Calculated properties

formula & symmetry & system & theory & remark & result & measured \\
\hline
trigonal InAl$_2$P$_2$As & P3m1 & using the GaAl$_2$P$_2$As cell parameters & PBEsol & - & hole conductivity effective mass (directional harmonic mean) 0.286 m0 & - \\
Ag2ReCl6 & Fm-3m & - & r2SCAN & - & hole conductivity effective mass (directional harmonic mean) 1.332 m0; max. atomic spin moment m$_s$ 2.453 μB; median energy of optical transitions 7.027 eV & - \\
Zr4N4BrClI2 & Aem2 & - & r2SCAN+D3(BJ) & - & hole conductivity effective mass (directional harmonic mean) 0.778 m0; relative energy vs. Fmm2 ordering -7.038 meV/atom & - \\
triclinic C$_{18}$H$_{18}$Cl$_2$N$_2$O$_2$ & P-1 & - & HSE06+D3(BJ) & doubtful & hole conductivity effective mass (directional harmonic mean) 3.058 m0 & - \\
C5H5N3S & P-1 & - & LDA & doubtful & hole conductivity effective mass (directional harmonic mean) 3.164 m0 & - \\
trigonal W$_3$S$_2$Se$_4$ & P3m1 & +1.5% axial strain in the [11-20] direction & HLE16 & - & hole conductivity effective mass (directional harmonic mean) 0.805 m0 & - \\
wurtzite InP & P63mc & +2.25% shear strain between [0001] and [1-100] & r2SCAN+D3(BJ) & - & hole conductivity effective mass (directional harmonic mean) 0.201 m0 & InP (P63mc): hole mass = 0.81 m_e (nanostructure, along c, magneto-photoluminescence up to 29 T) \\
orthorhombic Zn$_2$CdTe$_3$ & Cmc2$_1$ & - & MS-B86bl & - & hole conductivity effective mass (directional harmonic mean) 0.227 m0 & - \\